Simulation summary

Within HSE06, orthorhombic ordered In0.8Ga0.2P0.8Sb0.2 (Imm2) is found to have a V/N of 26.2 Å³ per atom.
Within PBEsol, tetragonal W2TiC3 (I4/mmm) is found to have a V/N of 10.1 Å³ per atom.
hexagonal ZrMgSi (P-6m2) was studied in HISS, where its computed band-gap energy equals 0.00 eV.
Within LDA, NiPt (R-3m) is found to have a net magnetization of 0.46 μ_B/atom. When Ni0.5Pt0.5 (alloy, Fm-3m) is measured, the saturation moment per atom is 0.22 μB (average moment per atom).
Within rVV10, trigonal HgGeS (P3m1) ((0001) in-plane biaxial strain of +2.4%, no out-of-plane cell relaxation) (remark: without LO-TO splitting) is found to have a top zone-centre optical mode of 326 cm^-1.
Within r2SCAN, orthorhombic Ba3Sn2O7 (Cmmm) (biaxial ε_∥ = -1%, (001) plane) is found to have a unit-cell parameter a of 4.123 angstrom, a unit-cell edge length c of 4.083 angstrom, a volumetric mass density of 6.824 g cm⁻³, an average nearest-neighbor distance of 2.250 angstrom, a minimum first-shell distance around Ba of 2.820 angstrom and a longest center-to-vertex distance in the Ba coordination polyhedron of 2.920 angstrom.
tetragonal SbNbO4 (I41/a) was studied in PBEsol, where its direction-averaged optical dielectric constant equals 7.964, its orientationally averaged refractive index in the long-wavelength limit equals 2.822 and its signed birefringence (n_ε − n_ω) equals -0.283. As measured, SbNbO4 (stibiocolumbite, Pna21) has a refractive index of 2.419 (single crystal, at 589 nm, middle principal value).
tetragonal ordered K0.5Na0.5AlSi (P4mm) was studied in r2SCAN, where its formation energy equals -0.14 eV atom⁻¹.
B11 TiAu (shear strain of +3.38% between the [110] and [001] directions) was studied in HSE06, where its minimum optical phonon frequency ω_min at the Γ point (imaginary modes negative) equals 103.7 cm^-1.
Within r2SCAN, orthorhombic Mo4Rh3Pt (Fmm2) is found to have an electron-phonon coupling strength λ of 0.446 and an electron mean free path at 300 K of 7.412 nm.
Within HISS+SOC, BaCaNi2Si2 (P4mm) is found to have a V/N of 23.4 Å³ per atom.
cubic InAl2Sn (Fm-3m) was studied in MS-PBEl (remark: doubtful), where its density of states within about 0.2 eV of the Fermi energy equals 0.435 states/eV per atom and its average v_F equals 12.58 10⁵ m/s.
Within r2SCAN, tetragonal ordered SnS0.5Se0.25Te0.25 (I-4m2) (at 1.5 GPa) is found to have a computed band-gap energy of 0.00 eV.
monoclinic ordered ZnSe0.5S0.25Te0.25 (Pm) was studied in HSE06 (remark: doubtful: it includes the strain energy of another functional's geometry), where its energy relative to the composition-weighted average of Zn4Se3Te and Zn4S3Te in their Pmm2 forms equals 3.224 meV atom⁻¹.
Within PET-OMAD-S (machine-learned potential), tetragonal Ir2Cu (I4/mmm) is found to have a formation energy of 0.07 eV atom⁻¹.
Within DD-PBE0, geikielite (MgTiO3) (-3.6% [1-100] uniaxial strain) is found to have a computed minimum vertical band gap of 5.811 eV. Experimentally, unstrained MgTiO3 (R-3) has a band gap of 3.7 eV (298 K).